Simulation summary

[DFT (PBEsol)] BeCe2As2Te (P-6m2), at 4.5 GPa: lattice constant a = 4.292 Å, lattice constant c = 10.58 Å, density = 5.577 g/cm³, mean distance to the nearest neighbour = 2.473 Å, shortest distance from Be to its first shell of neighbours = 2.026 Å, longest distance from Be to its first shell of neighbours = 2.026 Å
[DFT (PBEsol)] ordered In0.5Al0.5N (P3m1), at 10 gigapascals (remark: doubtful): static dielectric constant = 10.1
[DFT (PBE)] NbVO4 (Cmmm), +1% biaxial strain parallel to (001), zero out-of-plane strain: density of states within about 0.2 eV of the Fermi level = 0.555 states/eV per atom, spin polarisation near the Fermi level = 84.25 %, largest spin moment on one atom = 1.604 μB, energy relative to the unstrained cell = 2.960 meV/atom, mean in-plane stress, positive in tension = 4.378 GPa
[DFT (PBEsol)] Cd3S2Se (P2/m), -2.4% biaxial strain in the (001) plane: volume = 20.1 Å³ per atom
[PBE+D3(BJ)] Sb (P63/mmc): volume = 26.2 Å³ per atom [experimental value: volume = 25.11 Å³/atom (diffraction)]
[PBE+D3] Ge3Si3N8 (Pm), -1% biaxial strain in the (010) plane: calculated band gap = 3.61 eV
[DFT (PBE)] Zn4SSe2Te (Fmm2): energy relative to the I-4 order = -6.204 meV/atom
[AM05] Pt3CoSi4 (Pm), under biaxial strain of +1.5% in the (001) plane: density of states within about 0.2 eV of the Fermi level = 0.278 states/eV per atom
[GFN1-xTB (tight binding)] SnGeSi4 (Cm), uniaxial strain ε = +1.6% along [100]: energy relative to the unstrained cell = 2.250 meV/atom, uniaxial stress, positive in tension = 1.738 GPa
[optB86b-vdW] aluminium niobate (AlNbO4) (P-4m2), at 10 gigapascals (remark: doubtful): hole mass (harmonic mean over directions) = 1.097 m_e
[PBE+rVV10L] ordered W0.5Mo0.5 (I4_1/amd): calculated band gap = 0.00 eV
[DFT (PBE)] AlGaBN3 (P3m1), at 5 gigapascals: mean electron effective mass = 0.41 electron masses
[GFN1-xTB (tight binding)] HgCuAgI4 (P222), under biaxial strain of +1% in the (001) plane: volume = 36.6 Å³ per atom
[SevenNet-l3i5 (machine-learned potential)] SnSiGe (Cm), under biaxial strain of -0.8% in the (100) plane: lowest optical phonon at the zone centre (negative if imaginary) = 63.12 cm⁻¹
[RPBE] magnesia (MgO), under biaxial strain of +1.2% in the (111) plane: calculated smallest direct gap = 3.867 eV [experimental value: unstrained MgO (Fm-3m): band gap = 7.8 eV]
[DFT (r2SCAN)] SnPbF2Br2 (P4mm), at the lattice parameters of PbSnF2Cl2: hole mass (harmonic mean over directions) = 1.209 m_e
[rSCAN] YVAs2 (P4/mmm), +3% biaxial strain in the (001) plane: density of states within about 0.4 eV of the Fermi level = 0.597 states/eV per atom, largest spin moment on one atom = 2.210 μB
[PW91] MnSc2S4Cl2 (I4/mmm) (remark: doubtful: the average over energy may be far from the value at the Fermi level itself, and can even change the other way): spin polarisation near the Fermi level = 89.96 %
[DFT (PBEsol)] Mo6WC7 (P-6m2), under biaxial strain of +0.8% in the (11-20) plane: density of states within about 0.4 eV of the Fermi level = 0.215 states/eV per atom, energy relative to the unstrained cell = 3.172 meV/atom, mean in-plane stress, positive in tension = 6.461 GPa
[DFT (PBEsol)] CuTi (P-6m2): formation energy = 0.10 eV per atom [experimental value: CuTi (P4/nmm): formation enthalpy = -22.25 kJ/mol, or -0.1153 eV/atom (calorimetry)]
[PBE+D3(BJ)] Mo4SSe6Te (Pm): formation energy = -0.66 eV per atom
[PBE+D3(BJ)] PtSn2Nb2S10 (Cm): volume = 21.0 Å³ per atom
[DFT (PBEsol)] MnFePtNi (P3m1) (remark: doubtful): density = 12.80 g/cm³, mean distance to the nearest neighbour = 2.439 Å, lattice constant a = 2.592 Å, lattice constant c = 8.130 Å, mean distance from the Pt site to its 12 nearest neighbours = 2.623 Å
[DFT-LDA] Li2TaNbO6 (P4/mmm) (remark: without LO-TO splitting): highest zone-center phonon frequency = 930 cm⁻¹
[revTPSS] MnPdNiGe (F-43m): net magnetic moment = 1.02 μB per atom
[AM05] Sc2GeSiO7 (Cm), at the lattice parameters of In2GeSiO7: calculated smallest direct gap = 4.215 eV
[DFT (r2SCAN)] ZnMg5O6 (Cm): mean electron effective mass = 0.35 electron masses
[hybrid DFT (HSE06)] zirconium orthosilicate (ZrSiO4) (P-4m2), at the lattice parameters of ZrTiO4: calculated smallest direct gap = 2.570 eV
[DFT (PBE)] zinc-blende cadmium(II) sulfide, -1.5% biaxial strain parallel to (001), zero out-of-plane strain: lowest optical phonon at the zone centre (negative if imaginary) = 229.7 cm⁻¹
[DFT (PBE)] Sn6Co9TbHo2 (P-62m): lattice constant a = 9.163 Å, lattice constant c = 4.270 Å
[DFT (PBEsol)] ordered Sn0.5Si0.5O2 (P2), uniaxial strain ε = -2% along [010]: mean electron effective mass = 0.45 electron masses
[DFT (PBEsol)] CsRbCl2 (P-3m1): density = 3.172 g/cm³, mean distance to the nearest neighbour = 3.331 Å, lattice constant a = 4.624 Å, lattice constant c = 8.180 Å, mean distance from the Cl site to its 6 nearest neighbours = 3.364 Å